First-principles data

According to r2SCAN+rVV10, quasi-harmonic to first order, Nb3S3Se (No. 176) has an αV/3 at room temperature (r2SCAN) of 8.2 ppm/°C, an average linear thermal expansion coefficient from 300 to 1000 K calculated with r2SCAN of 9.0 ppm/°C, a mode-averaged Grüneisen parameter at room temperature calculated with the r²SCAN functional of 1.11 and an isochoric temperature derivative of pressure at room temperature from r2SCAN of 2.04 MPa/K.
At the r2SCAN, quasi-harmonic to first order level, Au6Hf11N6 (No. 59) shows an αV/3 at room temperature (r2SCAN) of 8.2 ppm/°C, an average linear thermal expansion coefficient from 300 to 1000 K calculated with r2SCAN of 8.9 ppm/°C, a mode-averaged Grüneisen parameter at room temperature calculated with the r²SCAN functional of 1.95 and an isochoric temperature derivative of pressure at room temperature from r2SCAN of 4.67 MPa/K.
According to r2SCAN+rVV10, quasi-harmonic to first order, BiCaClO2 (No. 107) has an αV/3 at room temperature (r2SCAN) of 19.2 ppm/°C, a mode-averaged Grüneisen parameter at room temperature calculated with the r²SCAN functional of 1.25, an isochoric temperature derivative of pressure at room temperature from r2SCAN of 2.42 MPa/K, an axial thermal expansivity along a at room temperature from r²SCAN of 13.9 ppm/°C, a linear thermal expansion coefficient along the b axis at room temperature (r2SCAN) of 13.9 ppm/°C and a coefficient of linear thermal expansion parallel to c at room temperature from DFT with the r2SCAN functional of 29.9 ppm/°C.
According to r2SCAN, quasi-harmonic to first order, sodium germanate (Na2GeO3) (No. 36) has an αV/3 at room temperature (r2SCAN) of 16.2 ppm/°C, an average linear thermal expansion coefficient from 300 to 1000 K calculated with r2SCAN of 18.1 ppm/°C, a mode-averaged Grüneisen parameter at room temperature calculated with the r²SCAN functional of 1.19 and an isochoric temperature derivative of pressure at room temperature from r2SCAN of 2.79 MPa/K.
According to r2SCAN, quasi-harmonic to first order, Al6CaY2 (No. 141) has an αV/3 at room temperature (r2SCAN) of 12.3 ppm/°C, an average linear thermal expansion coefficient from 300 to 1000 K calculated with r2SCAN of 13.1 ppm/°C, a mode-averaged Grüneisen parameter at room temperature calculated with the r²SCAN functional of 1.47 and an isochoric temperature derivative of pressure at room temperature from r2SCAN of 2.77 MPa/K.
According to r2SCAN, quasi-harmonic to first order, LiNbO3-type O3PbZn has an αV/3 at room temperature (r2SCAN) of 9.8 ppm/°C, an average linear thermal expansion coefficient from 300 to 1000 K calculated with r2SCAN of 11.2 ppm/°C, a mode-averaged Grüneisen parameter at room temperature calculated with the r²SCAN functional of 1.51 and an isochoric temperature derivative of pressure at room temperature from r2SCAN of 4.20 MPa/K.
At the r2SCAN, quasi-harmonic to first order level, Ge4SiTeY6 (No. 63) shows an αV/3 at room temperature (r2SCAN) of 12.3 ppm/°C, an average linear thermal expansion coefficient from 300 to 1000 K calculated with r2SCAN of 12.8 ppm/°C, a mode-averaged Grüneisen parameter at room temperature calculated with the r²SCAN functional of 1.63 and an isochoric temperature derivative of pressure at room temperature from r2SCAN of 2.74 MPa/K.
According to r2SCAN, quasi-harmonic to first order, RbCu2Ga3O6 (R-3m) has an αV/3 at room temperature (r2SCAN) of 8.9 ppm/°C, an average linear thermal expansion coefficient from 300 to 1000 K calculated with r2SCAN of 10.4 ppm/°C, a mode-averaged Grüneisen parameter at room temperature calculated with the r²SCAN functional of 1.37, an isochoric temperature derivative of pressure at room temperature from r2SCAN of 3.88 MPa/K, an axial thermal expansivity along a at room temperature from r²SCAN of 9.2 ppm/°C and a linear thermal expansion coefficient along the b axis at room temperature (r2SCAN) of 9.2 ppm/°C.
At the r2SCAN, quasi-harmonic to first order level, Hg6N8Zr13 (No. 164) shows an αV/3 at room temperature (r2SCAN) of 8.7 ppm/°C, an average linear thermal expansion coefficient from 300 to 1000 K calculated with r2SCAN of 9.4 ppm/°C, a mode-averaged Grüneisen parameter at room temperature calculated with the r²SCAN functional of 1.71 and an isochoric temperature derivative of pressure at room temperature from r2SCAN of 3.87 MPa/K.
At the r2SCAN, quasi-harmonic to first order level, orthorhombic dicobalt silicide shows an αV/3 at room temperature (r2SCAN) of 10.3 ppm/°C, an average linear thermal expansion coefficient from 300 to 1000 K calculated with r2SCAN of 11.3 ppm/°C, a mode-averaged Grüneisen parameter at room temperature calculated with the r²SCAN functional of 1.96 and an isochoric temperature derivative of pressure at room temperature from r2SCAN of 6.89 MPa/K. In the lab, it shows a linear thermal expansion coefficient of 9.4 10⁻⁶/K.
According to r2SCAN, quasi-harmonic to first order, lanthanum trifluoride (LaF3) (No. 62) has an αV/3 at room temperature (r2SCAN) of 9.3 ppm/°C, an average linear thermal expansion coefficient from 300 to 1000 K calculated with r2SCAN of 10.4 ppm/°C, a mode-averaged Grüneisen parameter at room temperature calculated with the r²SCAN functional of 1.02 and an isochoric temperature derivative of pressure at room temperature from r2SCAN of 2.62 MPa/K. Experimentally, LaF3 (hexagonal, P-3c1) has a linear thermal expansion coefficient of 17 10⁻⁶/K.
According to r2SCAN, quasi-harmonic to first order, LiGaO2 (I-42d) has an αV/3 at room temperature (r2SCAN) of 9.0 ppm/°C, an average linear thermal expansion coefficient from 300 to 1000 K calculated with r2SCAN of 11.9 ppm/°C, a mode-averaged Grüneisen parameter at room temperature calculated with the r²SCAN functional of 0.90 and an isochoric temperature derivative of pressure at room temperature from r2SCAN of 2.48 MPa/K. In experiments on LiGaO2 (Pna21), the linear thermal expansion coefficient is 13.6 10⁻⁶/K (along c, 293 to 1423 K, high-temperature X-ray powder diffraction).